Simulation summary

Formula; Space group; Case; Functional; Remark; Computed E_gap [eV]; expt.
BaAgPS4; I-4; -; DFT-HSE06; -; 2.32; -
B₂₃Bi₈GaS₄₈; P1; -; DFT-HSE06; -; 2.90; -
PbTh₂; I4/mcm; -; DFT-r2SCAN; -; 0.00; -
CdCl₆In₂; P312; -; DFT-HSE06; -; 3.13; -
Ag3AuI4; P-43m; -; DFT-HSE06; -; 1.97; -
Al₃BMo₂Zr₃; Cmcm; -; DFT-r2SCAN; -; 0.00; -
BeTe₄Zn₃; P4̄3m; -; r2SCAN+rVV10; -; 2.29; -
Br₃Cl₂Li₃O₄; C2; -; DFT-HSE06; -; 3.09; -
CsLiO₃Te; R3m; -; G0W0 with spin-orbit coupling; -; 6.12; -
Ag₂O₂Pd; Immm; -; DFT-HSE06; -; 0.99; -
CaN₃Nd₃O; P4/mmm; -; DFT-r2SCAN; 4f levels left out; 0.30; -
Sr7ClF13; P3; -; DFT-r2SCAN; -; 6.89; -
Cs2CuScCl6; I4/mmm; no spin; DFT-HSE06; -; 3.75; -
F₅H₄NO; C2; -; DFT-HSE06; -; 5.40; -
Ag₂BaMgO₈V₂; P3̄; -; DFT-HSE06; -; 4.42; -
LiO₂ (lithium superoxide); C2/m; -; evGW0; -; 2.43; -
Cu₂IrPt₄Rh₂; Immm; -; DFT-PBEsol; -; 0.00; -
I₂La₂Te; R3̄m; -; DFT-HSE06; -; 0.00; -
YSF (yttrium sulfide fluoride); P6̄2m; -; DFT-r2SCAN; -; 2.49; -
SbAs3Te6; P3m1; -; DFT-HSE06; -; 0.46; -
Sr₃(BO₃)₂ (strontium orthoborate); R3̄c; -; DD-r2SCANH with spin-orbit coupling; -; 8.25; -
BaSi2Se5; Fd-3m; -; DFT-HSE06; -; 2.82; -
BiHgO2Br; P21/m; -; DFT-HSE06; -; 2.66; -
NaCaAs; Pnma; -; DD-r2SCANH with spin-orbit coupling; -; 2.35; -
HgCl·H₂O; C2; -; DFT-HSE06; -; 4.03; -
AcCdSnH; P3m1; -; DFT-HSE06; -; 0.51; -
TiOF₂ (titanium oxydifluoride); P3₁21; -; DFT-r2SCAN; -; 3.44; TiOF2 (cubic, Pm-3m): band gap 2.97 eV (powder, UV-Vis diffuse reflectance)
LiSnI3; Imm2; -; DFT-HSE06; -; 1.94; -
RbPbF3; R3c; -; DFT-r2SCAN; -; 4.45; -
cubic antiperovskite Ca₃GeO; -; -; DFT-r2SCAN; -; 0.25; Ca3GeO (Imma): band gap 0.8 eV (powder, diffuse reflectance)
RePCl; P21/c; -; DFT-HSE06; -; 1.42; -
Ca3O2Te; P-3m1; -; DFT-HSE06; -; 0.64; -